Calculated properties

| compound | symmetry | system | experiment | method | remark | result |
|---|---|---|---|---|---|---|
| rubidium potassium vanadium oxide Rb2KVO8 | I-42m | - | - | DFT (PBEsol) | - | Hill-averaged shear modulus GH 14.27 GPa; E_VRH 37.55 GPa; elastic constant C11 76.86 GPa; elastic constant C12 18.32 GPa; elastic constant C13 18.76 GPa |
| tungsten molybdenum telluride WMo3Te8 | Pmm2 | ε_biax = +1.6% in the (010) plane | - | DFT (PBE) | - | computed min. direct gap 0.876 eV |
| BaSrZrTiO6 | Pmm2 | under uniaxial strain of -2.4% in the [001] direction, other dimensions fixed | - | DFT (PBEsol) | - | E_strained − E_unstrained 7.790 meV per atom; uniaxial stress σ (positive in tension) -7.816 GPa |
| Co2IrSi6 | Immm | - | - | MACE-MPA-0 (machine-learned potential) | without LO-TO splitting | highest-frequency Γ mode without LO–TO splitting 382 cm-1 |
| CsMnBi intermetallic | P4/nmm | - | ordered moment = 4.33 μB (powder, for Mn, 8.5 K, neutron diffraction) | DFT (PBE) | - | maximum atom-resolved spin moment 3.893 Bohr magnetons |
| gallium indium nitride Ga3InN4 | I4/mmm | - | - | DFT (PBEsol) | - | crystal density 7.672 g/cm³; mean nearest-neighbour distance 2.107 Å; lattice parameter along the a axis 4.374 Å; lattice parameter c 8.600 Å; mean distance between the gallium site and the 6 closest atoms 2.162 Å |
| Ga2AlN3 | P3m1 | -1.5% biaxial strain in the (0001) plane | Ga2AlN3 (alloy, P63mc): band gap = 4.09 eV (film, photoluminescence peak) | DFT (PBEsol) | - | computed energy gap 2.38 eV |
| Cd3Br4Cl2 | P-1 | (100) biaxial strain, ε∥ = -3.6%, ε⊥ = 0 | - | DFT-LDA | - | E_strained − E_unstrained 17.98 meV per atom; average of the two in-plane principal stresses (tension taken as positive) -3.291 GPa |
| rubidium thallium magnesium fluoride RbTlMg2F6 | P4/mmm | at the lattice parameters of RbKMg2F6 | - | DFT (PBEsol) | - | mean nearest-neighbour distance 2.175 Å; mean distance between the thallium site and the 12 closest atoms 2.852 Å |
| PrPt4In intermetallic | F-43m | ε_biax = +1% in the (001) plane | - | DFT (PBEsol) | - | atomic volume 18.2 Å³/atom |
| AlGaO3 | Pnma | - | - | DFT (PBE) | - | ΔHf -2.24 eV per atom |
| In2AsSb | P-4m2 | - | - | DFT (PBEsol) | - | lattice parameter along the a axis 4.462 Å; lattice parameter c 6.305 Å; crystal density 5.639 g/cm³; mean nearest-neighbour distance 2.703 Å |
| Si2CGe | P3m1 | +1% biaxial strain in the (0001) plane | - | DFT (PBEsol) | - | computed energy gap 0.00 eV |
| rutile-type ruthenium dioxide | - | - | highest zone-centre phonon = 716 cm⁻¹ (rutile, single crystal, B2g, highest of Raman-active modes only, Raman scattering) | GFN1-xTB (tight binding) | without LO-TO splitting | highest-frequency Γ mode without LO–TO splitting 532 cm-1 |
| Ag5CuBi2 intermetallic | Pmm2 | - | - | DFT-LDA | - | atomic volume 18.8 Å³/atom |
| Ru2PtAgAl | I4mm | +4.5% uniaxial strain along [110] | - | MACE-MPA-0 (machine-learned potential) | - | E_strained − E_unstrained 12.63 meV per atom; uniaxial stress σ (positive in tension) 5.726 GPa |
| PbGe3Si2N8 | Pm | - | - | MACE-MPA-0 (machine-learned potential) | - | lowest zone-center optical phonon frequency (negative if imaginary) 40.30 cm-1 |
| TeSe5 | P1 | -1% uniaxial strain along [001] | - | DFT (PBEsol) | - | E_strained − E_unstrained 0.515 meV per atom; uniaxial stress σ (positive in tension) -0.617 GPa |
| lithium titanium nickel oxide LiTi2Ni6O13 | R-3 | - | - | r2SCAN meta-GGA | - | net magnetization 0.32 Bohr magnetons per atom |
| SnGe3O8 | Cmmm | uniaxial strain ε = -1.5% along [001] | - | DFT (PBE) | - | computed energy gap 0.99 eV |
| CsCl-type VMn | - | - | - | DFT-LDA | doubtful | D(E) averaged from about 0.2 eV below to about 0.2 eV above EF 0.358 states/eV per atom |
| ScTaMo2 intermetallic | P2/m | ε_biax = +1% in the (001) plane | - | DFT (PBE) | - | lattice parameter along the a axis 2.866 Å; lattice constant b 4.524 Å; lattice parameter c 5.506 Å; crystal density 9.825 g/cm³; mean nearest-neighbour distance 2.782 Å; shortest Ta nearest-neighbour distance 2.769 Å |
| lithium manganese niobium oxide Li2Mn3NbO8 | C2/m | - | - | PET-OMat-S (machine-learned potential) | - | lowest zone-center optical phonon frequency (negative if imaginary) -195.7 cm-1 |
| CrS2 (chromium disulfide) | Fd-3m | - | - | PET-OMat-S (machine-learned potential) | - | atomic volume 17.9 Å³/atom |